Calculated properties

crystal & symmetry & system & method & remark & result & experiment \\
\hline
rhombohedral InAl$_{5}$N$_{6}$ & R3 & - & PET-OMAD-S (machine-learned potential) & - & cell volume per atom 11.2 Å³ per atom & - \\
orthorhombic SrCu$_{2}$O$_{3}$ & Cmmm & under 5 GPa & DFT (PBEsol) & - & lattice constant a 3.875 Å; b 11.37 Å; cell length c 3.362 Å; density ρ 5.890 g/cm^3; nearest-neighbor distance averaged over all atoms 1.989 Å; maximum first-shell Cu–neighbour separation r$_{max}$ 1.938 Å & SrCu2O3 (Cmmm): a = 3.931, b = 11.563, c = 3.493 Å (powder, diffraction, on the paper's own axes) \\
hexagonal cadmium selenide & P6$_{2}$22 & - & DFT (PBEsol) & - & average DOS within approximately ±0.4 eV of the Fermi level 0.044 states/eV per atom & - \\
RbAlMo2O8 & P-3m1 & - & DFT (PBEsol) & - & cell volume per atom 16.7 Å³ per atom & - \\
rhombohedral Rb$_{2}$KAu$_{3}$Bi$_{2}$ & R$\bar{3}$m & under 1 GPa & DFT (PBEsol) & - & relative volume change -4.489 % & - \\
L12 Ni$_{3}$Sn & - & - & PET-OMAD-S (machine-learned potential) & - & cell volume per atom 12.4 Å³ per atom & volume = 13.03 Å³/atom (diffraction) \\
tetragonal NiAuIn$_{2}$ & P4/mmm & under 10 GPa & hybrid DFT (HSE06) & doubtful: it relaxed to a cell whose proportions differ from the given one's by over 8% & computed bandgap energy 0.00 eV & - \\
monoclinic Ca$_{2}$Al$_{3}$InO$_{8}$ & Pm & - & rMS-RPBEl & doubtful & directionally averaged hole effective mass (harmonic mean) 1.446 mₑ & - \\
SrAgSCl & P4/nmm & - & DFT (r2SCAN) & - & directionally averaged hole effective mass (harmonic mean) 0.974 mₑ & - \\
Rb2ZrBr6 & Fm-3m & - & hybrid DFT (HSE06) & - & density ρ 3.784 g/cm^3; nearest-neighbor distance averaged over all atoms 2.900 Å; lattice constant a 10.92 Å; average distance from the Br site to its first coordination shell 2.626 Å & - \\
ZrMoN & P4/nmm & at 16 GPa & DFT (PBEsol) & without LO-TO splitting & maximum zone-center phonon frequency (no LO-TO splitting) 619 cm-1 & - \\
rhombohedral Bi$_{6}$WO$_{12}$ & R$\bar{3}$ & - & r²SCAN+D3(BJ) & - & low-frequency dielectric constant 51.3 & - \\
tetragonal LiSrP & P4/nmm & - & AFQMC & - & atomisation energy per atom 3.381 eV atom⁻¹ & - \\
tetragonal Sc$_{2}$TiGeN & P4/mmm & constrained to the Sc$_{2}$TiSnN lattice & DFT (r2SCAN) & - & nearest-neighbor distance averaged over all atoms 2.331 Å; avg. NN distance at the Ge site (12 neighbors) 3.092 Å & - \\
monoclinic NaI$_{2}$ & C2/m & - & hybrid DFT (HSE06) & - & computed bandgap energy 2.81 eV & - \\
hexagonal Cu$_{6}$InSb & P$\bar{6}$m2 & - & DFT-LDA & doubtful: it includes the strain energy of another functional's geometry & formation energy per atom 0.03 eV atom⁻¹ & - \\